Simulation summary

## NaH3N3C3O3Cl (R3m), -0.75% biaxial strain in the (0001) plane
PBEsol results
remark: without LO-TO splitting
highest optical phonon frequency at Γ: 3108 1/cm

## indium vanadate (F-43m), on the lattice of InTaO4
r2SCAN results
remark: without LO-TO splitting
highest optical phonon frequency at Γ: 861 1/cm
measured: unstrained InVO4 (Cmcm): highest zone-centre phonon = 918 cm⁻¹ (Raman)

## VRh intermetallic (P2/m), +2% biaxial strain in the (001) plane
PET-OMat-S (machine-learned potential) results
remark: without LO-TO splitting
highest optical phonon frequency at Γ: 279 1/cm

## BaScF5 (P4/mmm)
PET-MAD-S 1.6 (machine-learned potential) results
remark: without LO-TO splitting
highest optical phonon frequency at Γ: 476 1/cm

## PtAgCu2 intermetallic (Fm-3m)
PBEsol results
remark: without LO-TO splitting
highest optical phonon frequency at Γ: 210 1/cm

## PtCu4 intermetallic (I4/m)
r2SCAN results
remark: without LO-TO splitting
highest optical phonon frequency at Γ: 223 1/cm

## HfZrCoNi intermetallic (Amm2)
PET-OMat-S (machine-learned potential) results
remark: without LO-TO splitting
highest optical phonon frequency at Γ: 211 1/cm

## Hf3NbCN3 (Pmmm)
HSE06 results
remark: without LO-TO splitting
highest optical phonon frequency at Γ: 629 1/cm

## CdInGaSe2Te2 (C2)
r2SCAN results
remark: without LO-TO splitting
highest optical phonon frequency at Γ: 237 1/cm

## CaF2-type platinum dialuminide
MEAM (force field) results
remark: without LO-TO splitting
highest optical phonon frequency at Γ: 400 1/cm

## Sr2AgAuNi2Si4 (C222)
r2SCAN results
remark: without LO-TO splitting
highest optical phonon frequency at Γ: 337 1/cm

## BeCdSeTe (Pmm2), +1.5% biaxial strain in the (100) plane
HISS results
remark: without LO-TO splitting
highest optical phonon frequency at Γ: 469 1/cm

## LaRu2Si2N (I4/mmm), +1.5% uniaxial strain along [110]
PET-OMat-S (machine-learned potential) results
remark: without LO-TO splitting
highest optical phonon frequency at Γ: 966 1/cm

## Mg2PbSiAs4 (I-4)
SevenNet-l3i5 (machine-learned potential) results
remark: without LO-TO splitting
highest optical phonon frequency at Γ: 350 1/cm

## TaNbV4 intermetallic (F-43m), on the lattice of ZrNbV4
PBEsol results
remark: without LO-TO splitting
highest optical phonon frequency at Γ: 335 1/cm

## Cs2SeCl4Br2 (I4/mmm)
HISS results
remark: without LO-TO splitting
highest optical phonon frequency at Γ: 284 1/cm